Simulation summary

* CaSrTe₃Zn [Cmcm]: r2SCAN+D3(BJ) hole mass (harmonic mean over directions) 0.404 m_e, highest zone-centre vibration of the computed cell 206.2 cm⁻¹
* As₂Sc₃ [R3̄m]: DFT (r2SCAN) lowest optical phonon at the zone centre (negative if imaginary) -43.63 cm⁻¹
* Ba₂O₆TiZr [Fm3̄m]: DFT (PBEsol) mean electronic relative permittivity 5.675, long-wavelength refractive index (mean over directions) 2.382, birefringence (extraordinary less ordinary index) 0.000
* CuLaO₂ [P6₃/mmc]: AM05 bulk modulus 107 GPa; vs lab value: CuLaO2 (delafossite, R-3m): bulk modulus 154 GPa (powder, 298 K, 3rd-order Birch-Murnaghan fit, high-pressure XRD)
* rutile-type iridium oxide, +1% uniaxial deformation along [110]: mBEEF density of states within about 0.2 eV of the Fermi level 0.486 states/eV per atom, energy relative to the unstrained cell 1.371 meV/atom, uniaxial stress, positive in tension 4.462 GPa
* MgO₆Ra₂Se [Fm3̄m]: DFT (PBEsol) shear modulus (Hill average) 63.00 GPa, Young's modulus (Hill average) 161.1 GPa, elastic constant C11 165.0 GPa, elastic constant C12 99.45 GPa, elastic constant C44 97.41 GPa
* CuInLa₂Si₂ [P6̄m2]: MACE-MPA-0 (machine-learned potential) bulk modulus 67 GPa
* Al₂C₂Ca [P3̄m1], -3.6% (0001) biaxial strain, out-of-plane dimension fixed: DFT (r2SCAN) energy relative to the unstrained cell 43.83 meV/atom, mean in-plane stress, positive in tension -16.22 GPa
* ordered Si₀.₅Ge₀.₅ [P6̄m2]: DFT (LDA) (remark: without LO-TO splitting) top optical phonon 465 cm-1; vs lab value: Si0.5Ge0.5 (diamond-type random alloy, Fd-3m): highest zone-centre phonon 490 cm⁻¹ (film, 300 K, Raman scattering)
* InGa2AlAs4 [I-42m]: sX-LDA calculated smallest direct gap 1.286 eV
* Al₈La₃Sr [P3m1]: PET-MAD-S 1.6 (machine-learned potential) volume 22.8 Å³/atom
* Au₄ScZr₃ [I4mm]: HISS+SOC volume 19.7 Å³/atom